{"compound": "GaAlAsSb", "space_group": "P3m1", "system": "(11-20) surface, 8.4 Å film", "method": "r²SCAN", "E_vac − E_CBM [eV]": 4.0}
{"compound": "PdPtS2", "space_group": "Pmm2", "system": "(110) surface, 6.0 Å film", "method": "GGA-PBE", "workfunction [eV]": 5.4}
{"compound": "hexagonal HfSSe", "space_group": "P-6m2, no. 187", "system": "Te incorporated on the Se sublattice, 1 in 8", "method": "MACE-MPA-0 (machine-learned potential)", "remark": "doubtful: it includes the strain energy of another functional's geometry", "substitution energy [eV]": 0.8}
{"compound": "tetragonal Sr2HfTiO6", "space_group": "I4/m, no. 87", "method": "r²SCAN", "remark": "doubtful", "harmonic average of the effective mass of holes over crystal directions [m_0]": 1.818}
{"compound": "24H-cadmium iodide", "system": "2D form, 1 layer", "method": "PBE+D3(BJ)", "harmonic average of the effective mass of holes over crystal directions [m_0]": 0.747}
{"compound": "rutile-type silica (001)", "system": "8.1 Å film", "method": "GGA-PBE", "mean nearest-neighbour (NN) spacing [Å]": 1.703, "separation of the film's two opposite outermost atomic planes [Å]": 7.006, "shortest nearest-neighbor distance [Å]": 1.667}
{"compound": "Janus PtSSe", "space_group": "P3m1, no. 156", "system": "Cl incorporated on the S sublattice, 1 in 9", "method": "PBE+D3(BJ)", "density of states within about 0.4 eV of the Fermi energy [states/eV per atom]": 0.255}
{"compound": "orthorhombic TeO2 (tellurium dioxide)", "space_group": "P2_12_12_1, no. 19", "system": "(010) slab, 9.9 Å film", "method": "HSE06@PBE", "IP [eV]": 6.5}
{"compound": "monoclinic Ge2Sb2SeS4", "space_group": "Cm, no. 8", "method": "LDA", "remark": "doubtful: the cell and its end members may not have kept one structure", "energy of mixing ΔE_mix (reference states: Ge2Sb2Se5 and Ge2Sb2S5, both in space group Cm) [meV per atom]": 6.762}
{"compound": "rhombohedral CsSbF6 (cesium hexafluoroantimonate)", "space_group": "R-3, no. 148", "system": "(11-20) slab, 3.8 Å film", "method": "r²SCAN", "mean nearest-neighbour (NN) spacing [Å]": 2.039, "shortest nearest-neighbor distance [Å]": 1.893}
{"compound": "PtNiAl2", "space_group": "Pmn21", "system": "(100) surface, 4.1 Å film", "method": "GGA-PBEsol", "remark": "doubtful", "density of states within about 0.2 eV of the Fermi energy [states/eV per atom]": 0.380}
{"compound": "Rb2NaAgTi2O6", "space_group": "C2", "method": "GGA-PBEsol", "V/N [Å3/atom]": 15}
{"compound": "InAlPAs", "space_group": "R3m", "system": "Se substituting for As, 1 in 7", "method": "GGA-PBEsol", "remark": "doubtful: it includes the strain energy of another functional's geometry", "substitution energy [eV]": 0.3}
{"compound": "Zr2Zn", "space_group": "I4/mmm", "system": "(100) surface, 8.2 Å film", "method": "GGA-PBE", "mean nearest-neighbour (NN) spacing [Å]": 2.922, "separation of the film's two opposite outermost atomic planes [Å]": 6.917, "shortest nearest-neighbor distance [Å]": 2.911}
{"compound": "Sn3S2Se4", "space_group": "Cm", "system": "sheet, 2 layers", "method": "optB86b-vdW", "calculated band gap E_g [eV]": 0.7}
{"compound": "trigonal VPBr", "space_group": "P3m1, no. 156", "system": "2D form, 2 layers", "method": "LDA", "remark": "doubtful", "workfunction [eV]": 5.2}
{"compound": "rhombohedral MnZnTe2", "space_group": "R3m, no. 160", "system": "neutral vacancy on the Te sublattice (next to 3 Mn and 1 Zn), 28-atom cell", "method": "HSEsol", "remark": "not the ground state; doubtful: the step to a band edge, which was taken from another method's bands, may not hold here", "calculated largest gap near E_F [eV]": 1.802, "calculated energy gap between occupied and unoccupied states [eV]": 1.802, "expt.": "undoped MnZnTe2 (alloy, F-43m): optical gap 2.0 eV (UV-vis-NIR absorption edge)"}
{"compound": "rhombohedral GaAlPSb (11-20)", "space_group": "R3m, no. 160", "system": "4.1 Å film", "method": "GGA-PBE", "remark": "doubtful: it includes the strain energy of another functional's geometry", "surface energy per unit area [J/m2]": 0.4}
{"compound": "CrB-type YGe", "space_group": "Cmcm", "system": "(010) surface, 21.5 Å film", "method": "GGA-PBEsol", "density of states within about 0.2 eV of the Fermi energy [states/eV per atom]": 0.516}
{"compound": "monoclinic InGaAsSb", "space_group": "Pm, no. 6", "system": "neutral vacancy on the As sublattice (next to 3 Ga and 1 In), 32-atom cell", "method": "GGA-PBE", "mean outward NN displacement Δr around the defect [Å]": -0.111, "largest displacement of a host atom [Å]": 1.309}
{"compound": "C14 ZrMn2", "space_group": "P63/mmc", "method": "r²SCAN", "remark": "doubtful: it includes the strain energy of another functional's geometry", "E_f [eV atom⁻¹]": 0.0, "expt.": "formation enthalpy -66.6 kJ/mol (high-temperature drop calorimetry)"}
{"compound": "GaAl2As3", "space_group": "P3m1", "method": "PET-MAD-S 1.6 (machine-learned potential)", "V/N [Å3/atom]": 23}
{"compound": "antifluorite Li2S", "space_group": "Fm-3m", "system": "(111) surface, 13.2 Å film", "method": "GGA-PBE", "surface energy per unit area [J/m2]": 0.3}
{"compound": "CrBr3", "space_group": "R-3", "system": "sheet, 1 layer", "method": "TPSS", "E_vac − E_CBM [eV]": 4.6}